Task: estimate the hybrid DFT (HSE06) result for kesterite Cu2ZnGeS4 in I-4.
Answer: Debye characteristic temperature from elastic data 357.6 K
Measurements on Cu2ZnGeS4 (I-42m) find a Debye temperature of 340 K (polycrystal, from elastic constants, from ultrasonic pulse-echo speeds of sound).

Q: What does DFT-PBEsol give for TiHfCN in P4/mmm?
A: The Debye characteristic temperature from elastic data is 679.2 K.

Q: What does DFT (r2SCAN) give for VCoGe in I4mm?
A: The Debye characteristic temperature from elastic data is 442.8 K.

Task: estimate the DFT-PBEsol result for WCo2 intermetallic in C2/m.
Answer: Debye characteristic temperature from elastic data 450.3 K

Q: What does DFT-PBEsol give for Pd7Al3 intermetallic in C2/m?
A: The Debye characteristic temperature from elastic data is 356.3 K.

Q: What does DFT-PBEsol give for barium titanium phosphide (BaTiP2) in R-3m?
A: The Debye characteristic temperature from elastic data is 345.5 K.

Q: What does DFT (r2SCAN) give for LaScO3 in Imma?
A: The Debye characteristic temperature from elastic data is 527.7 K.

Task: estimate the DFT (LDA) result for calcium lanthanum selenide (CaLaSe2) in P4/mmm.
Answer: Debye characteristic temperature from elastic data 304.5 K